Crystal; Space group; System; Method; Remark; Result; experimental value
anatase (titanium dioxide); -; (110) face, d_slab = 6.6 Å; DFT-PBEsol; -; conduction band minimum below the vacuum level 4.2 eV; TiO2 (anatase, I41/amd): electron affinity 4.1 eV (conduction band minimum relative to vacuum)
SnSiO4; Cmmm; (010) surface, 12.9 Å film; PBE0@PBE; -; ionization energy 9.0 eV; -
B1 aluminum nitride; -; -; DFT-PBE; -; volume per atom 8 Å³ per atom; AlN (P63mc): volume 10.43 Å³/atom (diffraction)
rock-salt NaBr; Fm-3m; S substituting for Br, 1 in 16; DFT-PBE; -; "calculated widest DOS gap near the Fermi level EF 3.419 eV; calculated energy of the lowest unoccupied state relative to the highest occupied state 0.000 eV"; undoped NaBr (rock-salt, Fm-3m): band gap 7.5 eV (approximate)
NaLi3S2; No. 227; O_i^{0} center, 24-atom supercell; DFT-PBEsol; -; "calculated widest DOS gap near the Fermi level EF 2.707 eV; calculated energy of the lowest unoccupied state relative to the highest occupied state 0.000 eV"; -
CoPd3Ni2; No. 12; -; DFT (LDA); -; "near-Fermi-level density of states (DOS, window half-width ≈ 0.2 eV) 1.273 states/eV per atom; spin polarization near EF -73.39 %; largest single-site spin moment (m_max) 1.972 μ_B"; -
As4P3Br3; No. 8; -; DFT (LDA); -; calculated lowest direct band-gap energy E_dir 0.324 eV; -
WMoSi4; No. 67; (110) face, d_slab = 3.9 Å; DFT-PBEsol; -; "mean nearest-neighbour distance 2.400 angstrom; z_max − z_min of the slab's atomic positions 3.881 angstrom; smallest interatomic separation 2.342 angstrom"; -
TiSnSe; No. 156; (11-20) face, d_slab = 8.4 Å; DFT-PBE; -; near-Fermi-level density of states (DOS, window half-width ≈ 0.2 eV) 0.836 states/eV per atom; -
K3LiGe4; No. 62; -; DFT-PBE; doubtful: it includes the strain energy of another functional's geometry; enthalpy of formation -0.3 eV per atom; -
CaNiGeH; No. 129; (100) face, d_slab = 7.9 Å; PET-OMat-S (machine-learned potential); -; specific surface energy 0.9 J m-2; -
Ba2LaTaO6; No. 12; (010) face, d_slab = 9.2 Å; SevenNet-0 (machine-learned potential); -; specific surface energy 1.0 J m-2; -
Ga6AlAs7; No. 8; -; HSE06@PBE; -; "calculated widest DOS gap near the Fermi level EF 1.377 eV; calculated energy of the lowest unoccupied state relative to the highest occupied state 1.377 eV"; -
Cd5ZnO6; No. 164; V_Cd^{0} center (site 1 of 3), 36-atom cell, μi = μi(pure element); MACE-MPA-0 (machine-learned potential); -; E_f 3.0 eV; -
gallium nitride (GaN); -; film, in (001) orientation,, roughly 8 angstroms thick; DFT-r2SCAN; -; conduction band minimum below the vacuum level 4.1 eV; -
FeIrAl2; No. 225; -; DFT-PBEsol; -; "near-Fermi-level density of states (DOS, window half-width ≈ 0.2 eV) 0.653 states/eV per atom; Fermi velocity averaged over the Fermi surface 3.938 10⁵ m/s; spin polarization near EF -25.17 %; largest single-site spin moment (m_max) 0.207 μ_B"; -